{"formula": "Ti6C5N", "sg": "C2/m", "case": "S_C defect (site 1 of 3), 1/15 substitution", "xc": "LDA", "electronic DOS in a window of about ±0.4 eV centered on the Fermi energy [states/eV per atom]": 0.242}
{"formula": "Co3Pd", "sg": "Pmmm", "case": "(110) surface, 6.2 Å film", "xc": "PBEsol", "total magnetic moment per atom [Bohr magnetons per atom]": 1.44}
{"formula": "In4PAs2Sb", "sg": "R3m", "case": "neutral V_As defect (site 2 of 2), 32-site supercell, all Δμ = 0 relative to the elemental phases", "xc": "PBE", "ΔEf [eV]": 2.14}
{"formula": "PdSeS", "sg": "P2_1/c", "xc": "rev-vdW-DF2", "cell parameter a [Å]": 5.757, "unit cell dimension b [Å]": 7.392, "lattice parameter c [Å]": 5.686}
{"formula": "WMoTi2S8", "sg": "Pm", "xc": "PET-OMat-S (machine-learned potential)", "remark": "doubtful: it includes the strain energy of another functional's geometry", "formation energy from the elements [eV per atom]": -0.98}
{"formula": "Ti3HfSi4", "sg": "Pm", "case": "Al_Si defect (site 1 of 4), dopant: Al, 6.25%", "xc": "PBEsol", "electronic DOS in a window of about ±0.4 eV centered on the Fermi energy [states/eV per atom]": 0.403}
{"formula": "AgSbSe2", "sg": "P4/mmm", "xc": "r2SCAN", "electronic DOS in a window of about ±0.4 eV centered on the Fermi energy [states/eV per atom]": 0.349}
{"formula": "AlIn2N3", "sg": "P3m1", "case": "neutral In_Al defect (site 1 of 2), periodic cell with 36 atoms", "xc": "HSE06@PBE", "computed largest energy gap near the Fermi level [eV]": 1.200, "computed occupied-unoccupied gap [eV]": 1.200}
{"formula": "Ti2CN", "sg": "R-3m", "xc": "PBEsol", "average volume per atom [Å^3/atom]": 9.6}
{"formula": "Mo2Ta2AsP3", "sg": "Cm", "xc": "PET-OMat-S (machine-learned potential)", "formation energy from the elements [eV per atom]": -0.65}
{"formula": "AuBr", "case": "sheet", "xc": "LDA", "computed largest energy gap near the Fermi level [eV]": 2.127, "computed occupied-unoccupied gap [eV]": 2.127}
{"formula": "AlGaO3", "sg": "Cm", "case": "Ti_Ga defect (4-fold site), 1/6 substitution", "xc": "PBEsol", "cell parameter a [Å]": 12.00, "unit cell dimension b [Å]": 2.976, "lattice parameter c [Å]": 5.810, "mean dopant-site bond length (CN = 4) [Å]": 1.895, "change in average atomic volume [%]": 0.625}
{"formula": "NbS2", "case": "Te_S defect in a sheet, 1/24 substitution", "xc": "PBEsol", "electronic DOS in a window of about ±0.4 eV centered on the Fermi energy [states/eV per atom]": 0.477}
{"formula": "Ge2SSe", "sg": "P2_1/m", "case": "sheet, 2-layer stack", "xc": "HSE06@PBE", "computed minimum direct band gap [eV]": 1.598, "experiment": "bulk Ge2SSe (alloy, Pnma): smallest direct gap 1.38 eV (polarised absorption and photoreflectance)"}
{"formula": "(11-20) Al2AgNi surface", "sg": "R3m", "case": "4.3 Å thin film", "xc": "r2SCAN", "remark": "doubtful: it includes the strain energy of another functional's geometry", "surface energy per unit area [J/m2]": 1.30}
{"formula": "SnWS4", "sg": "Imma", "xc": "PBEsol", "electronic DOS in a window of about ±0.4 eV centered on the Fermi energy [states/eV per atom]": 0.389}
{"formula": "BiSbTe3", "case": "In substituting for Bi in a sheet, 1 in 4", "xc": "PBE+D3", "remark": "doubtful", "ionization potential [eV]": 5.13}
{"formula": "(11-20) AlGa3As4 surface", "sg": "P3m1", "case": "6.0 Å thin film", "xc": "PBEsol", "ionization potential [eV]": 5.38}
{"formula": "Rb8SeS3", "sg": "Pm-3m", "xc": "HSE06@PBE", "computed band gap [eV]": 2.78}
{"formula": "3R-GaSe", "case": "sheet, 1 monolayer", "xc": "LDA", "electron affinity [eV]": 4.20, "experiment": "GaSe (phase not stated): electron affinity 3.35 eV"}
{"formula": "AlW2", "sg": "Fmmm", "xc": "r2SCAN", "electronic DOS in a window of about ±0.2 eV centered on the Fermi energy [states/eV per atom]": 0.493, "avg. Fermi velocity vF [10⁵ m/s]": 5.937}
{"formula": "ZnMg5S6", "sg": "C2/m", "case": "neutral Mg_S defect (next to 6 Mg), periodic cell with 24 atoms", "xc": "PBEsol", "remark": "doubtful", "net spin magnetization integrated over the cell [μ_B]": 0.163, "largest atomic spin magnetic moment [μ_B]": 0.012}
{"formula": "thiospinel Rh2NiS4", "xc": "PET-OMat-S (machine-learned potential)", "formation energy from the elements [eV per atom]": -0.48}
{"formula": "Pt3NiGeSi3", "sg": "Pm", "xc": "PBE", "formation energy from the elements [eV per atom]": -0.57}
{"formula": "TiHf2Se6", "sg": "R-3", "xc": "PBE", "remark": "doubtful", "electronic DOS in a window of about ±0.2 eV centered on the Fermi energy [states/eV per atom]": 0.125}
{"formula": "Sn2GeSi3N8", "sg": "Pm", "case": "Bi_Si defect (site 3 of 3), 1/6 substitution", "xc": "PBE+D3", "remark": "doubtful: it includes the strain energy of another functional's geometry", "ΔE_sub [eV]": 6.35}
{"formula": "(0001) ilmenite-type TiNiO3 surface", "case": "4.5 Å thin film", "xc": "PBE", "remark": "not the ground state", "ionization potential [eV]": 2.03}
{"formula": "InGa2AlP4", "sg": "Amm2", "case": "neutral P-on-In antisite, 32-atom cell, from the pure elements", "xc": "MS2", "remark": "doubtful: it includes the strain energy of another functional's geometry", "ΔEf [eV]": 2.63}
{"formula": "(11-20) Cd5S3SeTe surface", "sg": "R3m", "case": "8.5 Å thin film", "xc": "PBE", "computed minimum direct band gap [eV]": 1.653}
{"formula": "Na2BrF", "sg": "P4/mmm", "xc": "vdW-DF-cx", "transverse acoustic velocity vT in polycrystalline form [km/s]": 2.480, "ΘD (elastic) [K]": 294.6}
{"formula": "Hf4TiZrS12", "case": "sheet", "xc": "optB88-vdW", "electron affinity [eV]": 5.79}
{"formula": "(11-20) SnHf surface", "sg": "R-3m", "case": "9.6 Å thin film", "xc": "PBEsol", "WF [eV]": 3.63}